Simulation summary

OsAl [Pm-3m, no. 221] was studied in SevenNet-l3i5 (machine-learned potential), where its cell volume per atom equals 14 Å^3/atom. PtAg2Cu5 [Cm, no. 8] was studied in EAM (force field), where its cell volume per atom equals 14 Å^3/atom. BaAl2Ge2 [I4/mmm, no. 139] was studied in MACE-MPA-0 (machine-learned potential) (remark: doubtful: it relaxed to a cell whose proportions differ from the given one's by over 8%), where its cell volume per atom equals 24 Å^3/atom. Experimentally, it has a volume of 23.56 Å³/atom (diffraction). CsCl-type LuCd [Pm-3m] was studied in DFT-r2SCAN, where its cell volume per atom equals 24 Å^3/atom. diyttrium tritelluride [Fddd, no. 70] was studied in PET-OMAD-S (machine-learned potential), where its cell volume per atom equals 33 Å^3/atom. rock-salt plutonium selenide was studied in rMS-RPBEl, where its cell volume per atom equals 25 Å^3/atom. Experiment gives PuSe (Fm-3m) a volume of 24.05 Å³/atom (diffraction). Mg3CdB8 [P6/mmm, no. 191] was studied in DFT-PBEsol, where its cell volume per atom equals 10 Å^3/atom. Within DFT-HSE06, Ba3Y4O9 [R3, no. 146] is found to have a cell volume per atom of 17 Å^3/atom. InGaPSb [P3m1, no. 156] was studied in DFT-PBEsol, where its cell volume per atom equals 27 Å^3/atom. Within DFT-r2SCAN, SrMoO4 [Cmcm] is found to have a cell volume per atom of 17 Å^3/atom. When SrMoO4 (I41/a) is measured, the volume is 14.71 Å³/atom (diffraction). Y5N [R-3m, no. 166] was studied in DFT-PBEsol, where its cell volume per atom equals 26 Å^3/atom. Within PET-OMat-S (machine-learned potential), wurtzite indium monoarsenide is found to have a cell volume per atom of 30 Å^3/atom. When InAs (F-43m) is measured, the volume is 27.79 Å³/atom (diffraction). Within GFN1-xTB (tight binding), 3C-germanium carbide is found to have a cell volume per atom of 12 Å^3/atom. Within MACE-MPA-0 (machine-learned potential), BaMgLa2O5 [Immm, no. 71] is found to have a cell volume per atom of 16 Å^3/atom. Sc3GaAl2N6 [Cm] was studied in DFT-r2SCAN, where its cell volume per atom equals 13 Å^3/atom. Within PBEsol+D3(BJ), Sr2AuP [R3m] is found to have a cell volume per atom of 29 Å^3/atom.